With DFT-PBEsol, we obtain for SiGe (Imm2) a mean atomic volume of 21.4 Å³ per atom.

With DFT-PBEsol, we obtain for Cu3Au-type TaIr3 (biaxially strained by +0.75% in the (001) plane) a mean atomic volume of 14.8 Å³ per atom. When unstrained TaIr3 (Pm-3m) is measured, the volume is 14.70 Å³/atom (diffraction).

With MACE-MPA-0 (machine-learned potential), we obtain for Ti3V2CN4 (R-3m) (-2.4% uniaxial strain along [11-20]) a mean atomic volume of 9.3 Å³ per atom.

With DFT-PBEsol, we obtain for Cu2CoSn (Fm-3m) (at 2 GPa) a mean atomic volume of 13.1 Å³ per atom.

Calculations on NbW3S8 (Cm) (-2% uniaxial strain along [010]) with rev-vdW-DF2 yield a mean atomic volume of 17.8 Å³ per atom.

Calculations on Li2TiMoO6 (R3) with PET-OMAD-S (machine-learned potential) yield a mean atomic volume of 9.9 Å³ per atom.

Calculations on Li2PdO2 (Immm) (biaxially strained by +2% in the (100) plane) with RPBE yield a mean atomic volume of 11.5 Å³ per atom. Experimentally, unstrained Li2PdO2 (Immm) has a volume of 10.41 Å³/atom (diffraction).

Calculations on In3B2PSb4 (R3m) with DFT-PBE yield a mean atomic volume of 26.8 Å³ per atom.

With SevenNet-l3i5 (machine-learned potential), we obtain for MgTi2O4 (Fd-3m) (at 2.5 GPa) a mean atomic volume of 11.0 Å³ per atom.

Calculations on AlAgO3 (Pm-3m) with WC yield a mean atomic volume of 12.4 Å³ per atom.

Calculations on rock-salt HfN (Fm-3m) with DFT (LDA) yield a mean atomic volume of 11.2 Å³ per atom. In the lab, it shows a volume of 11.53 Å³/atom (diffraction).

Calculations on K2YTe2F (Cmmm) with DFT-PBEsol yield a mean atomic volume of 30.4 Å³ per atom.